Computed values

* VMo2N3 (R32): GGA-PBEsol (remark: without LO-TO splitting) highest-frequency Γ mode without LO–TO splitting 610 cm⁻¹
* MgLiCsTe2 (No. 12): HSE (remark: without LO-TO splitting) highest-frequency Γ mode without LO–TO splitting 327 cm⁻¹
* RuHf2 (No. 164): GGA-PBEsol (remark: without LO-TO splitting) highest-frequency Γ mode without LO–TO splitting 174 cm⁻¹
* PdPt2Fe (No. 123): GGA-PBEsol (remark: not the ground state; without LO-TO splitting) highest-frequency Γ mode without LO–TO splitting 263 cm⁻¹
* magnesium metasilicate post-perovskite (No. 63), sheared by +2.25% between the [010] and [100] axes: rigid-ion Morse (force field) (remark: without LO-TO splitting) highest-frequency Γ mode without LO–TO splitting 935 cm⁻¹; vs expt.: unstrained MgSiO3 (R-3): highest zone-centre phonon 802 cm⁻¹ (powder, 293 K, Raman spectroscopy)
* Cd2ZnSe3 (No. 156), uniaxial strain ∥ [0001]: -3%: Stillinger-Weber (force field) (remark: without LO-TO splitting) highest-frequency Γ mode without LO–TO splitting 319 cm⁻¹
* Cd2SrF6 (No. 162): GGA-PBEsol (remark: without LO-TO splitting) highest-frequency Γ mode without LO–TO splitting 406 cm⁻¹
* Zn2AuTi (No. 225): GGA-PBEsol (remark: without LO-TO splitting) highest-frequency Γ mode without LO–TO splitting 241 cm⁻¹
* GaCaSr (No. 129): GGA-PBEsol (remark: without LO-TO splitting) highest-frequency Γ mode without LO–TO splitting 210 cm⁻¹
* Ti2CO (No. 123): GGA-PBEsol (remark: without LO-TO splitting) highest-frequency Γ mode without LO–TO splitting 595 cm⁻¹
* Sc2TiGeC (P4/mmm): r²SCAN (remark: without LO-TO splitting) highest-frequency Γ mode without LO–TO splitting 611 cm⁻¹
* AgCo2Zr2 (No. 71), (001) in-plane biaxial strain of -0.75%: EAM (force field) (remark: doubtful: it relaxed to a cell whose proportions differ from the given one's by over 8%; without LO-TO splitting) highest-frequency Γ mode without LO–TO splitting 304 cm⁻¹